Computed values

With LDA, we obtain for SnC [P6_3mc] a volume of 15.4 Å³/atom.

Measurements on unstrained TaRh3 (Pm-3m) find a volume of 14.38 Å³/atom (diffraction). Calculations on L12 TaRh3 (-2.4% uniaxial strain along [110]) with HSE06 yield a volume of 14.1 Å³/atom.

With LDA, we obtain for BaCu2O3 [Cmmm] a volume of 14.3 Å³/atom.

Calculations on LaTi2Zn [P4/mmm] with AM05 yield a volume of 19.3 Å³/atom.

With SG4, we obtain for TiPtCu [P4/nmm] a volume of 14.3 Å³/atom.

Calculations on BaCdF4 [Cmc2_1] with SevenNet-l3i5 (machine-learned potential) yield a volume of 18.1 Å³/atom.

With Stillinger-Weber (force field), we obtain for ordered Cd0.25Hg0.75Te [I-42m] (at 3 GPa) a volume of 31.7 Å³/atom.

Experiment gives BiBr3 (C2/m) a volume of 36.37 Å³/atom (diffraction). Calculations on BiBr3 [C2/m] with rVV10 yield a volume of 35.6 Å³/atom.

With r²SCAN+D3(BJ), we obtain for wolframite-type ScTaO4 [P2/c] (-2% uniaxial strain along [100]) a volume of 11.5 Å³/atom.

Calculations on Au2AgZn [P4/mmm] (at 12 GPa) with GGA-PBEsol yield a volume of 15.0 Å³/atom.

In the lab, WO3 (P21/c) at ambient pressure shows a volume of 13.24 Å³/atom (diffraction). Calculations on orthorhombic WO3 [Pbcn] (at 12 GPa) with HSE06 yield a volume of 11.8 Å³/atom.

With r²SCAN, we obtain for Sc4Ti4SiGe3 [I4mm] a volume of 18.4 Å³/atom.

With GGA-PBEsol, we obtain for V2Zn2C [R-3m] a volume of 12.2 Å³/atom.

With MACE-MPA-0 (machine-learned potential), we obtain for ordered In0.4Sc0.2Al0.4N [R3m] a volume of 13.6 Å³/atom.

With GGA-PBEsol, we obtain for YMoGe [P4/nmm] a volume of 19.3 Å³/atom.

Calculations on LaY2In [P4/mmm] with LDA yield a volume of 27.8 Å³/atom.

Calculations on Cl3F [Cmc2_1] (at 4 GPa) with HSE06+D3 yield a volume of 20.3 Å³/atom.

With GGA-PBEsol, we obtain for Co4Ni4AsP3 [I4mm] (at 10 GPa) a volume of 10.7 Å³/atom.

Calculations on HfLu2Au [P4/mmm] with HISS yield a volume of 24.2 Å³/atom.

With r²SCAN+SOC, we obtain for BaAu3In [I4mm] a volume of 25.4 Å³/atom.

With HSE06, we obtain for Na2PtF6 [Fm-3m] a volume of 14.1 Å³/atom.

With GAM, we obtain for Pd4Ag [C2/m] a volume of 16.6 Å³/atom.

Calculations on ScGaTe3 [Cmc21] with optB88-vdW yield a volume of 32.2 Å³/atom.

Calculations on ordered GeS0.2Se0.4Te0.4 [R3m] with PET-OMAD-S (machine-learned potential) yield a volume of 23.1 Å³/atom.

With r²SCAN, we obtain for MgHfFe4 [F-43m] a volume of 14.2 Å³/atom.

With r²SCAN, we obtain for Li2CdPbO4 [I-42m] (remark: doubtful: it relaxed to a cell whose proportions differ from the given one's by over 8%) a volume of 12.6 Å³/atom.

Calculations on Zn2CuAl [Cmmm] with PET-OMat-S (machine-learned potential) yield a volume of 14.4 Å³/atom.

Calculations on VAuAl [Cmcm] with r²SCAN yield a volume of 15.9 Å³/atom.

Calculations on ordered Si0.5Ge0.25Sn0.25 [P3m1] (-1% biaxial strain in the (10-10) plane) with GFN1-xTB (tight binding) yield a volume of 24.3 Å³/atom.

With r²SCAN, we obtain for ZrPtNi4 [F-43m] (at 2.5 GPa) a volume of 12.5 Å³/atom.

Calculations on Cd2Zn2STe2Se [Pm] with r²SCAN yield a volume of 27.8 Å³/atom.

With PET-MAD-S 1.6 (machine-learned potential), we obtain for Ta2NbSi [Ama2] (-1% biaxial strain in the (010) plane) a volume of 16.5 Å³/atom.